Computed values

According to DFT-PBEsol, zinc-blende HgSe has a compression modulus of 51 GPa. As measured, it has a bulk modulus of 50 GPa.

At the DFT-HSE06 level, tetragonal MgAgHf2Zr2Pd2 (space group P4mm) (superlattice with 1/1 periodicity) shows a theoretical bandgap energy of 0.0 eV.

At the DFT-r2SCAN level, hexagonal Hf2OsAl3 (space group P6_3/mmc) shows a length of lattice vector a of 5.213 Å, a unit-cell edge length c of 8.496 Å, a crystal density of 10.43 g/cm^3, a ⟨dNN⟩ of 2.737 Å and an average distance from Al to its 6 nearest neighbors of 2.606 Å.

According to DFT-HSE06, tetragonal Fe2CoPdNi4 (space group P4/mmm) (superlattice with 1/1 periodicity) has a density of states within about 0.4 eV of the Fermi energy of 0.215 states/eV per atom, a spin polarisation in the vicinity of the Fermi level of -11.52 % and a maximum atom-resolved spin moment of 3.370 μB.

At the DFT-r2SCAN level, orthorhombic ordered Ta0.5Nb0.5N (space group Pmm2) (superlattice with 2/2 periodicity) shows a crystal density of 10.96 g/cm^3, a ⟨dNN⟩ of 2.082 Å, a length of lattice vector a of 2.912 Å, a b lattice parameter of 9.033 Å, a unit-cell edge length c of 10.44 Å and an average distance from Ta to its 3 nearest neighbors of 2.122 Å.

At the DFT-r2SCAN level, chalcopyrite ZnSnP2 shows a theoretical bandgap energy of 1.3 eV. Measurements on ZnSnP2 (I-42d) find a band gap of 1.66 eV (298 K, direct).

According to DFT-HSE06, monoclinic ordered GeHf0.5Zr0.5O3 (space group Pm) (superlattice with 1/1 periodicity) has a theoretical bandgap energy of 4.7 eV.

At the SevenNet-0 (machine-learned potential) level, tetragonal Pt4NiCu3 (space group P4/mmm) shows a compression modulus of 207 GPa.

According to EAM (force field), tetragonal Ti2Pt (space group I4/mmm) has a c44 of 83.30 GPa, a maximum zone-centre phonon frequency ω_max of the modelled cell of 261.6 cm-1, a Poisson's ratio (Voigt–Reuss–Hill average) of 0.408, an aggregate compressional wave velocity VP of 4.429 km/s, a polycrystalline shear wave velocity of 1.748 km/s and a Debye characteristic temperature from elastic data of 229.7 K.

At the vdW-DF-cx level, cubic YNi4In (space group F-43m) shows a theoretical bandgap energy of 0.0 eV.

According to PBEsol+DMFT, hexagonal Nb2SiB (space group P6_3/mmc) has a long-time d-shell moment in the paramagnet (maximum over sites) of 0.057 μB, a largest instantaneous d-shell moment m_inst of 1.689 μB and a QP mass enhancement of 1.071.

According to DFT-r2SCAN, A15 Cr3Rh (space group Pm-3n) has a length of lattice vector a of 4.587 Å, a crystal density of 8.911 g/cm^3, a ⟨dNN⟩ of 2.361 Å and an average distance from Rh to its 12 nearest neighbors of 2.564 Å. In experiments on Cr3Rh (Pm-3n), a = 4.656 Å (A15, annealed at 1200 C).

According to PET-OMat-S (machine-learned potential), tetragonal MnFe2Si (space group P4/mmm) has a volume per atom of 11 Å3/atom. Experiment gives MnFe2Si (Fm-3m) a volume of 10.92 Å³/atom (diffraction).

At the DFT-PBEsol level, ZrTiGaC (space group Pm) (2 + 2 superlattice) shows a density of states within about 0.4 eV of the Fermi energy of 0.470 states/eV per atom.

According to DFT-PBEsol, tetragonal ordered ScHf0.5Ti0.5RuCo (space group P4mm) (superlattice with 1/1 periodicity) has a theoretical bandgap energy of 0.0 eV.

At the DFT-r2SCAN level, NiGe2 (space group Fm-3m) shows a crystal density of 7.393 g/cm^3, a ⟨dNN⟩ of 2.460 Å, a length of lattice vector a of 5.680 Å and an average distance from Ge to its 4 nearest neighbors of 2.460 Å.

According to DFT-HSE06, D022 NbAl3 has a density of states within about 0.4 eV of the Fermi energy of 0.130 states/eV per atom.

According to HSE06+D3, an atomically thin sheet of Te2Se (double layer, interlayer rotation 180°, Te–Te eclipsed across the interface) (remark: doubtful) has an ionization potential of 5.9 eV.

At the DFT-HSE06 level, an atomically thin sheet of CrSCl shows a theoretical bandgap energy of 3.3 eV.

According to BEEF-vdW, monoclinic La2PdPtGa2N2 (space group P2_1/m) (superlattice with 2/2 periodicity) has a heat of formation of -0.9 eV/atom.

According to DFT-PBEsol, NbTiWCo (space group P4mm) has a heat of formation of -0.1 eV/atom.

According to DFT-r2SCAN, tetragonal LaAg2AlPb (space group I4mm) (superlattice with 3/3 periodicity) has a volume per atom of 24 Å3/atom.

According to DFT-PBEsol, tetragonal MgPbBi2 (space group P4/mmm) has a volume per atom of 28 Å3/atom.

According to DFT-HSE06, rhombohedral BaTiO3 has a length of lattice vector a of 5.662 Å, a unit-cell edge length c of 6.978 Å, a crystal density of 5.995 g/cm^3, a ⟨dNN⟩ of 2.043 Å and an average distance from Ti to its 6 nearest neighbors of 2.012 Å. In the lab, it shows a = 5.655, c = 6.955 Å (diffraction). In the lab, BaTiO3 (P4mm) shows a density of 6.02 g/cm³ (300 K).

At the DFT-HSE06 level, rhombohedral ordered Zn0.5Cd0.5TiO3 (space group R3) (superlattice with 2/2 periodicity) shows a theoretical bandgap energy of 4.5 eV.

At the DFT-HSE06 level, orthorhombic ordered BaAg2ZnSi0.5Ge0.5 (space group Pmn2_1) (superlattice with 2/2 periodicity) shows a density of states within about 0.4 eV of the Fermi energy of 0.293 states/eV per atom.

According to DFT-PBEsol, tetragonal BaPbTi2S6 (space group P4/mmm) (superlattice with 1/1 periodicity) has a heat of formation of -1.3 eV/atom.

At the revTPSS level, trigonal InAl2NP2 (space group P3m1) (remark: doubtful: the gap is so narrow that the bands may be crossed or inverted) shows a theoretical bandgap energy of 0.1 eV.

According to SOGGA, tetragonal FeCo4Pd3 (space group I4/mmm) has a volume per atom of 12 Å3/atom.

At the DFT-r2SCAN level, hexagonal La2AuZnSiGe (space group P-6m2) (superlattice with 1/1 periodicity) shows a heat of formation of -0.9 eV/atom.

At the PET-OMat-S (machine-learned potential) level, PuGaSn (space group P6/mmm) (1 + 1 superlattice) shows a heat of formation of -0.3 eV/atom.

At the r²SCAN+SOC level, tetragonal NbMoWAl (space group P4/mmm) (superlattice with 1/1 periodicity) shows a volume per atom of 16 Å3/atom.